DFT results

- Cd₇Sn in Fm3̄m, #225, in the Ag₇Sn lattice: LDA theoretical E_gap 0.00 eV
- W2V2SSe7 in P3m1, on the lattice of W2Mo2SSe7: TASK theoretical E_gap 0.00 eV
- BaSr2Mg in Fm-3m: AM05+SOC theoretical E_gap 0.00 eV
- KHBr2 in I4/mcm: HSE06 theoretical E_gap 5.66 eV
- YInCu₂Te₄ in P2/m, #10: HSE06 theoretical E_gap 0.58 eV
- GeSi₈C in R3m, #160: GFN1-xTB (tight binding) (remark: doubtful: the gap is so narrow that the bands may be crossed or inverted) theoretical E_gap 0.12 eV
- SrGa₂P₂ in P6₃/mmc, #194: HSE06 theoretical E_gap 0.64 eV
- ordered AgGaSe₀.₅S₀.₅Te in C2, #5, +1% biaxial strain parallel to (001): evGW0@r2SCAN theoretical E_gap 1.37 eV
- Sn₄ZrS₉Te in P3m1, #156: HSE03 theoretical E_gap 0.00 eV
- ordered Ga₀.₅Al₀.₅BP₂ in Cm, #8: TPSSh theoretical E_gap 1.26 eV
- Au in Im3̄m, #229: HSE12s theoretical E_gap 0.00 eV [expt.: Au (phase not stated): band gap = 0 eV (a metal, no gap)]
- Ca₃Zn₃BiAs₂H₃ in R3, #146, in the Ca₃Zn₃BiSb₂H₃ lattice: PBEsol theoretical E_gap 0.61 eV
- scheelite-type CaMoO4 in I41/a: PBEsol+U theoretical E_gap 3.75 eV [expt.: band gap = 4.76 eV (single crystal, optical absorption edge)]
- BeZnSeTe in R3m, #160: HSE06 theoretical E_gap 2.03 eV
- LaNiZnGe₂ in I4̄m2, #119: HSE06 theoretical E_gap 0.00 eV
- Ir₃Si in I4/mcm, #140: vdW-DF3-opt2 theoretical E_gap 0.00 eV